Computed values

| Formula | Symmetry | Case | Method | Remark | Result | expt. |
|---|---|---|---|---|---|---|
| oP10-chromium tetraboride | - | - | PBEsol | - | bulk modulus B0 285 GPa | bulk modulus 230 GPa (powder, high-pressure X-ray diffraction) |
| Sr3CaLi2 | P4/mmm | - | PBEsol | - | ρ0λ within the basal plane 19.73 10⁻¹⁶ Ω m²; ρ × λ parallel to the c axis 17.50 10⁻¹⁶ Ω m²; VRH Poisson's ratio 0.250; polycrystalline longitudinal sound velocity 3.367 km s⁻¹; polycrystalline transverse sound velocity 1.945 km s⁻¹; Debye characteristic temperature from elastic data 188.1 K | - |
| half-Heusler lithium magnesium nitride | - | - | GW (G₀W₀@PBE) | - | calculated lowest direct band-gap energy E_dir 3.735 eV | LiMgN (alloy, Fm-3m): band gap 3.3 eV |
| Ca2LaNbO6 | R3 | - | r2SCAN | doubtful | effective mass of electrons 2.73 m₀ | - |
| ordered Hf₀.₅Zr₀.₅O₂ | #31 | -1.5% uniaxial strain along [100] | r2SCAN | - | volume 9.9 Å³/atom | - |
| HgGa₄P₄Se | #160 | +1.5% biaxial strain in the (0001) plane | PBEsol | - | calculated lowest direct band-gap energy E_dir 0.707 eV | - |
| omega-elemental iron | - | - | BLYP | - | net magnetization 2.51 μB/atom | Fe (Im-3m): saturation moment per atom 2.2 μB (bulk) |
| La2AlInO6 | R-3 | - | PBEsol | - | lowest zone-center optical phonon frequency (negative if imaginary) 38.76 cm⁻¹ | - |
| HfMoSn₂S₈ | #12 | -0.75% biaxial strain in the (010) plane | r2SCAN | - | DOS within ~0.4 eV of EF 0.434 states/eV per atom; strain energy 0.788 meV atom⁻¹; mean in-plane stress σ∥ (positive = tensile) -0.695 GPa | - |
| Zr₃Ru₆SnGe₂ | #71 | - | HSE06 | - | calculated energy band gap 0.57 eV | - |
| Au₃VSe₄ | #215 | +1.5% biaxial strain in the (110) plane | r²SCAN+rVV10 | - | volume 26.7 Å³/atom | - |
| CuBiW₂O₈ | #1 | +1% biaxial strain in the (001) plane, other dimensions held | PBEsol | - | average nearest-neighbour interatomic distance 1.878 angstrom; shortest Cu–X distance (X in the first shell) 1.842 angstrom; longest center-to-vertex distance in the Cu coordination polyhedron 1.842 angstrom | - |
| TaAu₂ | #11 | - | PET-OMat-S (machine-learned potential) | - | volume 17.7 Å³/atom | - |
| MgZn₂Se₃ | #119 | -2% biaxial strain in the (001) plane | PBEsol | - | calculated lowest direct band-gap energy E_dir 1.575 eV | - |
| BaSbO3 | P-1 | - | HSE06 | - | calculated energy band gap 1.62 eV | BaSbO3 (breathing-distorted cubic perovskite, Fm-3m): smallest direct gap 2.54 eV (powder, 300 K, diffuse reflectance spectroscopy) |
| Ruddlesden-Popper Ba₂ZrO₄ | - | - | HSE06+BSE | - | binding energy of the lowest zero-momentum exciton 0.515 eV; real part of the complex refractive index at 589 nm with excitonic effects 2.113 | - |
| InB₄NAs₄ | #160 | +2.4% biaxial strain in the (10-10) plane | GFN1-xTB (tight binding) | without LO-TO splitting | maximum zone-center phonon frequency (no LO-TO splitting) 830 cm⁻¹ | - |
| fluorite-type strontium dichloride | - | -0.8% uniaxial strain along [110] | PBEsol+D3(BJ) | - | strain energy 0.227 meV atom⁻¹; axial stress under uniaxial loading (tensile positive) -0.278 GPa | - |
| Ba₃AlO₄F | #140 | - | DD-r²SCANH | - | calculated energy band gap 6.86 eV | - |
| TiRhPtAu | #47 | on the lattice of ZrRhPtAu | HSE06 | - | calculated energy band gap 0.00 eV | - |
| TiPt₂Ni | #123 | - | HSE06 | without LO-TO splitting | maximum zone-center phonon frequency (no LO-TO splitting) 225 cm⁻¹ | - |
| CaScSe2 | R-3m | - | rVV10 | - | DOS within ~0.2 eV of EF 0.536 states/eV per atom; Fermi velocity averaged over the Fermi surface 4.233 10⁵ m/s | - |
| BaSrCu₃O₅ | #38 | - | HSE06 | - | ΔHf -1.37 eV atom⁻¹ | - |
| Pt₃Pd₂Cu | #164 | - | LDA | - | calculated energy band gap 0.00 eV | - |
| strontium metaplumbate (SrPbO₃) | #140 | - | LDA | - | volume 14.6 Å³/atom | SrPbO3 (Pnma): volume 14.54 Å³/atom (diffraction) |
| 2H-metallic silver | - | +4.5% shear strain between [0001] and [11-20] | PBEsol | without LO-TO splitting | maximum zone-center phonon frequency (no LO-TO splitting) 175 cm⁻¹ | - |
| ZnIn₂ | #140 | - | LDA | - | DOS within ~0.2 eV of EF 0.360 states/eV per atom | - |
| PtAu₂ | #139 | - | PBEsol | - | 300 K lattice-scattering resistivity in the basal plane 3.191 uOhm cm; phonon-limited resistivity along the c axis at room temperature 3.364 uOhm cm; e-ph coupling constant 0.163; electronic MFP λe (T = 300 K) 29.73 nm | - |
| Sc2Ir3Zn | P-3m1 | - | HSE06 | - | C33 317.8 GPa; C44 79.76 GPa; VRH Poisson's ratio 0.303; polycrystalline longitudinal sound velocity 4.835 km s⁻¹; polycrystalline transverse sound velocity 2.571 km s⁻¹; Debye characteristic temperature from elastic data 343.5 K | - |
| Cr7Ir | I4/mmm | - | AM05 | doubtful: it includes the strain energy of another functional's geometry | ΔHf 0.17 eV atom⁻¹ | - |
| Cs₂TiF₄Cl₂ | #12 | +1.6% biaxial strain in the (001) plane, other dimensions held | PBEsol | - | ε(0) 6.3 | - |
| TaNiCo | #194 | on the lattice of TaIrCo | HSE06 | doubtful | lowest zone-center optical phonon frequency (negative if imaginary) -668.9 cm⁻¹ | - |